* AuSnSb<sub>2</sub> (1 1 0) surface (I-42d), 9.0 Å film: r2SCAN E<sub>vac</sub> − E<sub>CBM</sub> 4.58 eV
* BeZn2Te3 (P3m1), (11-20) surface, 8.4 Å film: r2SCAN E<sub>vac</sub> − E<sub>CBM</sub> 3.13 eV
* CBiO<sub>3</sub>, two-dimensional (2D) nanosheet: r2SCAN E<sub>vac</sub> − E<sub>CBM</sub> 2.80 eV
* Cs<sub>2</sub>NiPo<sub>2</sub> (0 1 0) surface (Immm), 8.4 Å film: PBEsol E<sub>vac</sub> − E<sub>CBM</sub> 2.77 eV
* zirconium(IV) selenide (1 0 0) surface (Pca2<sub>1</sub>), 6.7 Å film: r2SCAN E<sub>vac</sub> − E<sub>CBM</sub> 3.35 eV [expt.: ZrSe2 (P-3m1): electron affinity = 5.02 eV ((001) face, photoemission threshold minus known band gap)]
* W<sub>2</sub>Mo<sub>3</sub>S<sub>9</sub>Se (Cm), two-dimensional (2D) nanosheet, 2 layers: LDA (remark: doubtful) E<sub>vac</sub> − E<sub>CBM</sub> 4.25 eV
* MgTe (R-3m), sheet, 4 layers: HSE12 E<sub>vac</sub> − E<sub>CBM</sub> 2.95 eV
* YMoN3 (Ama2), (100) surface, 5.6 Å film: HSE06 E<sub>vac</sub> − E<sub>CBM</sub> 2.57 eV
* In<sub>5</sub>P<sub>3</sub>As<sub>2</sub> (1 0 0) surface (C2), 18.8 Å film: r2SCAN E<sub>vac</sub> − E<sub>CBM</sub> 3.56 eV
* MgZnO<sub>2</sub> (1 0 0) surface (Pna2<sub>1</sub>), 14.1 Å film: r2SCAN E<sub>vac</sub> − E<sub>CBM</sub> 3.29 eV
* Cd<sub>2</sub>Zn<sub>3</sub>S<sub>2</sub>Se<sub>3</sub> (11-20) surface (R3m), 4.0 Å film: HISS E<sub>vac</sub> − E<sub>CBM</sub> 3.22 eV
* Rb<sub>2</sub>K<sub>2</sub>BeAs<sub>2</sub> (11-20) surface (R-3m), 8.5 Å film: r2SCAN E<sub>vac</sub> − E<sub>CBM</sub> 2.17 eV
* WMo<sub>2</sub>Se<sub>4</sub>Te<sub>2</sub>, two-dimensional (2D) nanosheet: optB86b-vdW (remark: doubtful) E<sub>vac</sub> − E<sub>CBM</sub> 4.28 eV
* Ti<sub>2</sub>Pt<sub>3</sub>Se<sub>10</sub> (C2/m), two-dimensional (2D) nanosheet, 2 layers: HSE06+D3(BJ) E<sub>vac</sub> − E<sub>CBM</sub> 4.77 eV
* RbAg<sub>3</sub>Se<sub>2</sub> (1 0 0) surface (C2/m), 15.0 Å film: r2SCAN E<sub>vac</sub> − E<sub>CBM</sub> 3.76 eV
* LaCN<sub>2</sub>F (1 0 0) surface (Cmcm), 7.7 Å film: PBEsol E<sub>vac</sub> − E<sub>CBM</sub> 2.06 eV
* TlCdSbBr<sub>6</sub> (11-20) surface (P312), 14.3 Å film: r2SCAN+rVV10 E<sub>vac</sub> − E<sub>CBM</sub> 3.59 eV
* thallium(I) metaphosphate (0 0 1) surface (P2<sub>1</sub>/c), 12.1 Å film: N12 E<sub>vac</sub> − E<sub>CBM</sub> 2.23 eV
* PbCdBr<sub>2</sub>I<sub>2</sub> (C2/m), two-dimensional (2D) nanosheet, 4 layers: r2SCAN+D3(BJ) E<sub>vac</sub> − E<sub>CBM</sub> 3.68 eV
* K<sub>5</sub>LiSb<sub>2</sub> (10-10) surface (R-3m), 5.1 Å film: r2SCAN E<sub>vac</sub> − E<sub>CBM</sub> 1.52 eV
* Bi<sub>2</sub>SSeI<sub>2</sub> (Pm), two-dimensional (2D) nanosheet, 3 layers: r2SCAN+D3(BJ) (remark: doubtful) E<sub>vac</sub> − E<sub>CBM</sub> 4.40 eV
* InAl<sub>4</sub>P<sub>5</sub> (1 0 0) surface (I-4), 4.4 Å film: HSE06 E<sub>vac</sub> − E<sub>CBM</sub> 4.60 eV
* Y3Sc2InN6 (C2/m), (100) surface, 10.0 Å film: TM E<sub>vac</sub> − E<sub>CBM</sub> 2.37 eV
* delafossite ScAgO2 (R-3m), (11-20) surface, 8.0 Å film: HSE06 E<sub>vac</sub> − E<sub>CBM</sub> 1.99 eV
* InGaSb2 (Pmn21), (100) surface, 11.1 Å film: HSE06 E<sub>vac</sub> − E<sub>CBM</sub> 3.78 eV
* B<sub>3</sub>N<sub>2</sub>P (1 0 0) surface (I-4m2), 6.9 Å film: TASK E<sub>vac</sub> − E<sub>CBM</sub> 3.85 eV
* Sr<sub>2</sub>ScBiO<sub>6</sub> (11-20) surface (R-3), 5.8 Å film: PBEsol E<sub>vac</sub> − E<sub>CBM</sub> 4.13 eV
* Cd<sub>2</sub>OS (0 1 0) surface (Cm), 5.8 Å film: r2SCAN E<sub>vac</sub> − E<sub>CBM</sub> 4.32 eV
* Ga<sub>2</sub>AlBAs<sub>4</sub> (11-20) surface (R3m), 7.7 Å film: sX-LDA E<sub>vac</sub> − E<sub>CBM</sub> 4.29 eV
* TaMoSe4 (Cm), sheet, 1 layer: BEEF-vdW E<sub>vac</sub> − E<sub>CBM</sub> 5.40 eV
* InBN<sub>2</sub> (1 1 0) surface (I-42d), 6.3 Å film: PBEsol E<sub>vac</sub> − E<sub>CBM</sub> 4.34 eV
* PbSnSe<sub>2</sub> (1 0 1) surface (P4/nmm), 8.0 Å film: rVV10 E<sub>vac</sub> − E<sub>CBM</sub> 3.75 eV